Ag in Fm-3m; GGA-PBE; K_0: 91 GPa; vs observed: bulk modulus 100.7 GPa (300 K)
Li2AgF3 in C2/m; GGA-PBE; electron effective mass: 0.70 m0
BaCaO₁₂Sb₄ in P3̄1m, trigonal; GGA-PBE; ΔE_f: -1.64 eV per atom
La4Y2O9 in R3, +0.5% biaxial strain in the (0001) plane; B3LYP+D3(BJ)-ATM; calculated lowest direct band-gap energy E_dir: 5.979 eV
BGaSb₂ in R3m, rhombohedral; GGA-PBE; density: 5.619 g/cc; nearest-neighbor distance averaged over all atoms: 2.403 angstrom; lattice parameter a: 4.050 angstrom; c lattice constant: 20.22 angstrom; first-shell ⟨d⟩ at the Sb site: 2.457 angstrom
Ge₂S₅SbSc, two-dimensional structure, +1.5% equibiaxial in-plane strain; GGA-PBE (remark: doubtful); E_vac − E_VBM: 6.52 eV
copper gallium disulfide in P4/mmm, tetragonal, uniaxially strained by -2.4% along [001]; DFT-LDA; cell volume per atom: 14.7 Å³ per atom; vs observed: unstrained CuGaS2 (I-42d): volume 18.75 Å³/atom (diffraction)
C₂SiTi in P3m1, trigonal, uniaxially strained by -1% along [0001]; HSE; calculated VBM–CBM gap: 1.68 eV